First-principles data

MoO2I2 [Cc] (fixed MoO2Br2 cell) was studied in r²SCAN+rVV10 (remark: without LO-TO splitting), where its highest-frequency Γ mode without LO–TO splitting equals 877 cm-1.

TiAl7 [P2/m] was studied in DFT (LDA), where its volume equals 15.8 A^3/atom.

Pb3Sn2Se2Te3 [R3m] was studied in PET-OMAD-S (machine-learned potential), where its E_f equals -0.40 eV per atom.

Within DFT-r2SCAN, K2V2Br5Cl [Amm2] (fixed Rb2V2Br5Cl cell) is found to have a net spin moment of 0.60 μ_B/atom.

Within DSH, the lithium silver sulfide LiAgS [Cmme] is found to have a calculated energy band gap of 3.39 eV.

Within DFT-PBEsol, YHf2N3 [I4/mmm] is found to have a bulk modulus B_0 of 242 GPa.

Within DFT-r2SCAN, the hafnium nitride Hf3N4 [C2/m] (-2.25% equibiaxial strain in (001)) (remark: doubtful) is found to have an average electronic part of the relative permittivity of 8.761 and a n_∞ (orientational average) of 2.960.

Within DFT-PBEsol, intermetallic LaScNi2Sn2 [P-3m1] is found to have a bulk modulus B_0 of 96 GPa.

the gallium aluminum arsenide GaAl4As5 [I-4m2] was studied in DFT-r2SCAN, where its volume equals 22.9 A^3/atom.

Within MACE-MPA-0 (machine-learned potential), paramontroseite VO2 [Pnma] (+2% biaxial strain in the (001) plane) (remark: doubtful: it relaxed to a cell whose proportions differ from the given one's by over 8%) is found to have a volume of 11.6 A^3/atom. As measured, unstrained VO2 (Pnma) has a volume of 11.21 Å³/atom (diffraction).

Within DFT-PBEsol, the cesium sodium indium hydride Cs2NaInH6 [Fm-3m] is found to have a frequency of the lowest Γ-point optical mode (negative values denote imaginary frequencies) of 74.61 cm-1, an average electronic part of the relative permittivity of 4.148, a n_∞ (orientational average) of 2.037 and a n_e − n_o of 0.000.

NbReSe2Te2 [P3m1] was studied in vdW-DF, where its net spin moment equals 0.00 μ_B/atom.

intermetallic LiBeZrAu [F-43m] was studied in SCAN+rVV10, where its volume equals 15.0 A^3/atom.

Within PET-OMat-S+D3(BJ) (machine-learned potential), Be4TeO7 [F-43m] is found to have a volume of 9.2 A^3/atom. Measurements on it find a volume of 9.06 Å³/atom (diffraction).

ScCu4Al [F-43m] was studied in DFT-HSE06 (remark: without LO-TO splitting), where its highest-frequency Γ mode without LO–TO splitting equals 325 cm-1.

intermetallic Au2Mg3 [R-3m] was studied in MS0, where its volume equals 19.4 A^3/atom.

3C-SiC was studied in LAK, where its calculated lowest direct bandgap equals 5.531 eV. Experimentally, it has a smallest direct gap of 5.8 eV (3C, X5v-X1c critical point transition, assigned with band calculation, reflectivity).

InAl3AsSb3 [Cm] was studied in PBEsol+D3(BJ), where its reciprocal of the direction-averaged inverse hole effective mass equals 0.128 mₑ.

Within DFT-PBEsol, the strontium magnesium oxide SrMg2O3 [Immm] is found to have a G_H of 72.68 GPa, a modulus of elasticity (Hill average) of 181.5 GPa, a Hill-averaged Poisson ratio of 0.248, a longitudinal sound speed in the polycrystalline material of 7.198 km s⁻¹ and a transverse sound velocity v_t of the polycrystalline aggregate of 4.164 km s⁻¹.

Within DFT-PBEsol, the scandium gallium nitride Sc6Ga2N [Fm-3m] is found to have an E_f of -0.83 eV per atom.

Within DFT-r2SCAN, OsGe [P213] is found to have an E_f of 0.12 eV per atom.

ZrTiGe2Si2 [C2/m] was studied in DFT-PBEsol (remark: without LO-TO splitting), where its highest-frequency Γ mode without LO–TO splitting equals 294 cm-1.

intermetallic Pd5PtAg2 [P2/m] was studied in HISS, where its density of electronic states g(E) within roughly 0.2 eV on either side of the Fermi level equals 0.680 states/eV per atom.

Within DFT (LDA), the potassium lithium magnesium sulfide KLiMgS2 [I-4m2] is found to have a reciprocal of the direction-averaged inverse hole effective mass of 1.052 mₑ.

Within DFT-PBEsol, intermetallic MoPt [Amm2] is found to have a frequency of the lowest Γ-point optical mode (negative values denote imaginary frequencies) of 117.3 cm-1.

the iron nickel mercury nitride FeNi2HgN [P4/mmm] was studied in HSE12s (remark: doubtful), where its maximum local spin moment equals 3.292 μ_B.

Within SevenNet-l3i5 (machine-learned potential), Pt4SiGe3 [Pmm2] (remark: doubtful: it relaxed to a cell whose proportions differ from the given one's by over 8%) is found to have a frequency of the lowest Γ-point optical mode (negative values denote imaginary frequencies) of -49.76 cm-1.

Within DFT-PBEsol, intermetallic Ni2Sn [Pmmn] is found to have a frequency of the lowest Γ-point optical mode (negative values denote imaginary frequencies) of 43.08 cm-1.

Hg2SeS [Cmmm] was studied in DFT-r2SCAN, where its maximum zone-centre phonon frequency ω_max of the modelled cell equals 264.1 cm-1 and its HgS–HgSe mixing energy (P42/mnm endmembers as reference) equals 2.160 meV atom⁻¹.

the zirconium molybdenum carbide ZrMo2C [Cmmm] was studied in r²SCAN+SOC, where its volume equals 15.0 A^3/atom.

zinc-blende BeSe was studied in DFT-PBEsol, where its volume equals 16.9 A^3/atom.

Within DFT-HSE06, PtNi [R-3m] is found to have a net spin moment of 0.66 μ_B/atom. When PtNi (disordered, Fm-3m) is measured, the saturation moment per atom is 0.25 μB (disordered, vibrating sample magnetometer).